Within r2SCAN meta-GGA, Ba2 Ca1 N4 W1(101) [Fddd] (Ba-terminated, with Ca beneath, from the bulk band edges) is found to have an electron affinity of -0.22 eV.

Within HSE06 hybrid DFT, Ag1 La3 S7 Sn1(112̄0) [P6₃] (La-terminated, with S beneath, from the bulk band edges) is found to have an electron affinity of 1.89 eV.

cubic inverse perovskite Ca₃GeO(110) (terminated by half a plane of Ca, with CaGeO beneath, from the bulk band edges) was studied in r2SCAN meta-GGA (remark: The ionisation energy lies outside the usual range, so it may be wrong), where its electron affinity equals 1.37 eV.

Pt2 Sc1 Sn2 V1(010) [Pmn2₁] (ScSn-terminated, with Pt beneath, from the bulk band edges) was studied in r2SCAN meta-GGA, where its electron affinity equals 3.86 eV.

Within r2SCAN+rVV10, ordered Cd₀.₅Zn₀.₅Se(301̄) [Cm] (Cd₂Zn₂Se₃-terminated, with Se beneath, from the bulk band edges) is found to have an electron affinity of 4.64 eV.

Within HSE06 hybrid DFT, the (010) surface of Sr2PO3N [Pnma] (ending in O over Sr2PON, from the bulk band edges) is found to have an electron affinity of 0.37 eV.

Within r2SCAN+U, Co2 O11 Se2 V2(102) [P2₁/m] (O-terminated, with O, 3 O, O₄Se, Co₂V₂O₂ and Se beneath, from the bulk band edges) is found to have an electron affinity of 4.71 eV.

Experimentally, CdS (P63mc) has an electron affinity of 4.8 eV (single crystal, photoemission). The (01-12) surface of CdS [R3m] (ending in half a plane of Cd over S and S, from the bulk band edges) was studied in HSE06 hybrid DFT, where its electron affinity equals 4.57 eV.

Cu1 Ir1 S4 Si1(101) [Imma] (Si-terminated, with Cu beneath, from the bulk band edges) was studied in HSE06 hybrid DFT, where its electron affinity equals 3.69 eV.

Within r2SCAN meta-GGA, the (100) surface of GaO [P41212] (ending in GaO over Ga, from the bulk band edges) is found to have an electron affinity of 2.80 eV.

Cu1 O3 Ta1(111̄) [C2/m] (Cu-terminated, with O beneath, from the bulk band edges) was studied in HSE06 hybrid DFT, where its electron affinity equals 3.69 eV.

Ni1 O12 P4 Zn1(001) [C2/c] (terminated by 2 O, with O beneath, from the bulk band edges) was studied in HSE06 hybrid DFT, where its electron affinity equals 4.37 eV.